{"compound": "NaTi2O4", "space_group": "Pnma", "method": "PBEsol+SOC", "average DOS within approximately ±0.4 eV of the Fermi level [states/eV per atom]": 0.510, "highest spin magnetic moment among all atomic sites [μB]": 0.427, "magnitude of the largest atomic orbital magnetic moment [μB]": 0.009}
{"compound": "Co5 Pd2", "space_group": "Immm", "system": "non-spin-polarized", "method": "DFT (PBEsol)", "calculated band gap Eg [eV]": 0.0}
{"compound": "Ca1 F6 In1", "space_group": "Fm-3m", "system": "(001) plane strained biaxially by +3%, remaining dimensions unchanged", "method": "r2SCAN meta-GGA", "remark": "doubtful: the average over energy may be far from the value at the Fermi level itself, and can even change the other way", "average DOS within approximately ±0.2 eV of the Fermi level [states/eV per atom]": 1.811}
{"compound": "C1 N6 O1", "space_group": "Pnma", "method": "r²SCAN+D3(BJ)", "calculated band gap Eg [eV]": 3.9}
{"compound": "MgInGaSiO6", "space_group": "R3", "method": "HSE06 hybrid DFT", "effective mass of electrons [mₑ]": 0.33}
{"compound": "O1 S1 Y1", "space_group": "Cm", "method": "MACE-MPA-0 (machine-learned potential)", "remark": "without LO-TO splitting", "highest Γ-point phonon frequency [1/cm]": 700}
{"compound": "tetragonal barium tungstate", "method": "optB88-vdW", "remark": "doubtful", "direction-averaged hole mass mh (harmonic mean) [mₑ]": 3.220}
{"compound": "F1 Po1 Rb3", "space_group": "Pm-3m", "method": "mBEEF", "average volume per atom [Å3/atom]": 36}
{"compound": "alpha-PbO2-type GeO2", "space_group": "Pbcn", "method": "HSE06 hybrid DFT", "average volume per atom [Å3/atom]": 9, "experiment": "GeO2 (P42/mnm): volume = 9.21 Å³/atom (diffraction)"}
{"compound": "YScS", "space_group": "P4/nmm", "method": "DFT (PBEsol)", "average volume per atom [Å3/atom]": 19}
{"compound": "S4 Se2 Ti2 W1", "space_group": "P-6m2", "method": "optPBE-vdW", "average DOS within approximately ±0.2 eV of the Fermi level [states/eV per atom]": 0.442}
{"compound": "BeTe", "space_group": "F-43m", "system": "+2.4% uniaxial strain along [110]", "method": "HSE06 hybrid DFT", "calculated minimum direct band gap [eV]": 4.275, "direction-averaged hole mass mh (harmonic mean) [mₑ]": 0.281, "E_strained − E_unstrained [meV/atom]": 4.190, "tension-positive uniaxial stress [GPa]": 2.469, "experiment": "unstrained BeTe (zinc blende, F-43m): smallest direct gap = 4.1 eV (300 K, optical reflection)"}
{"compound": "MoBr4", "space_group": "C2/m", "system": "+1.6% uniaxial strain along [001]", "method": "r²SCAN+rVV10", "distance from Br to its farthest first-shell neighbor [angstrom]": 2.653}
{"compound": "TbMnSb2", "space_group": "P4/nmm", "method": "HISS", "magnetic moment [μB/atom]": 1.6}
{"compound": "Cu3 Mn1 Ni1 Pd4", "space_group": "Fmm2", "system": "under 6 GPa pressure", "method": "DFT (PBEsol)", "magnetic moment [μB/atom]": 0.5}
{"compound": "Bi4 Rb4 Ti1 Zr1", "space_group": "I222", "method": "r2SCAN meta-GGA", "remark": "doubtful", "effective mass of electrons [mₑ]": 3.53}
{"compound": "Ga1 Sb1 Se1 Te2", "space_group": "R3m", "system": "under 1 GPa pressure", "method": "r²SCAN+rVV10", "average volume per atom [Å3/atom]": 27}
{"compound": "SrCaO4", "space_group": "C2/m", "method": "MACE-MPA-0 (machine-learned potential)", "remark": "doubtful: it relaxed to a cell whose proportions differ from the given one's by over 8%", "shear modulus (VRH average) [GPa]": 36.53, "E_VRH [GPa]": 96.43, "ν (Hill average)": 0.320, "longitudinal sound speed in the polycrystalline material [km/s]": 6.121, "shear sound speed (polycrystalline) [km/s]": 3.151, "Debye temperature ΘD from the average sound velocity [K]": 431.6}
{"compound": "Ir3 Ru4", "space_group": "Imm2", "method": "SevenNet-0 (machine-learned potential)", "remark": "without LO-TO splitting", "highest Γ-point phonon frequency [1/cm]": 191}
{"compound": "As2 Ce1 Ru2", "space_group": "I4/mmm", "system": "(001) biaxial strain, ε = +2%", "method": "HSE06 hybrid DFT", "magnetic moment [μB/atom]": 0.2, "experiment": "unstrained As2 Ce1 Ru2 (I4/mmm): saturation moment per atom = 0.234 μB (powder, in a saturating field, along c, 2 K, high-field magnetisation along the easy axis)"}
{"compound": "C10H12N2S4", "space_group": "P-1", "method": "HSE06+D3(BJ)", "remark": "doubtful: it includes the strain energy of another functional's geometry", "formation energy from the elements [eV per atom]": -0.1}
{"compound": "Cd3 S1 Te2", "space_group": "Imm2", "system": "(001) biaxial strain, ε = -3%", "method": "WC", "average volume per atom [Å3/atom]": 30}
{"compound": "Al2 O6 Pb1 Zr1", "space_group": "P4/mmm", "method": "DFT (PBEsol)", "effective mass of electrons [mₑ]": 0.68}
{"compound": "Tl2FeF5", "space_group": "P4/mmm", "method": "PET-OMat-S (machine-learned potential)", "Debye temperature ΘD from the average sound velocity [K]": 157.4}